{"compound": "Co₂K₅S₄Br", "space_group": "I4mm", "method": "HSE06", "calculated Eg [eV]": 3.63}
{"compound": "AgPS", "space_group": "Pnma", "system": "at 1.5 GPa", "method": "r2SCAN", "calculated Eg [eV]": 0.36}
{"compound": "monteponite (CdO)", "method": "HSE06+D3(BJ)", "calculated Eg [eV]": 0.89, "lab value": "band gap 0.8 eV"}
{"compound": "ZnSbP", "space_group": "R3m", "system": "on the lattice of HgSbP", "method": "HSE06", "calculated Eg [eV]": 0.00}
{"compound": "Pd₄Te₃SeI₈", "space_group": "Cm", "method": "HSE06+D3(BJ)", "calculated Eg [eV]": 0.27}
{"compound": "Mg₄S₂SeTe", "space_group": "P4̄m2", "method": "r2SCAN", "calculated Eg [eV]": 2.17}
{"compound": "Al₂Hg₂Y", "space_group": "I4/mmm", "method": "r2SCAN", "calculated Eg [eV]": 0.00}
{"compound": "AlVF₅", "space_group": "Immm", "method": "mBEEF", "calculated Eg [eV]": 2.34}
{"compound": "ordered GaTe₀.₅S₀.₅", "space_group": "P3m1", "system": "P3m1 order with 17% unlike pairs", "method": "GW (G0W0 from r2SCAN)", "calculated Eg [eV]": 1.09}
{"compound": "C2H2N2S", "space_group": "Pnma", "method": "rVV10", "calculated Eg [eV]": 2.01}
{"compound": "Ni2CdZn2Se5", "space_group": "I-4m2", "method": "HSE06", "calculated Eg [eV]": 0.00}
{"compound": "LaRbS₂", "space_group": "R3̄m", "method": "GW (G0W0 from PBEsol)", "calculated Eg [eV]": 3.70, "lab value": "LaRbS2 (R-3m): optical gap 3.84 eV (at room temperature, from photoluminescence excitation spectra, on an Eu-doped single crystal)"}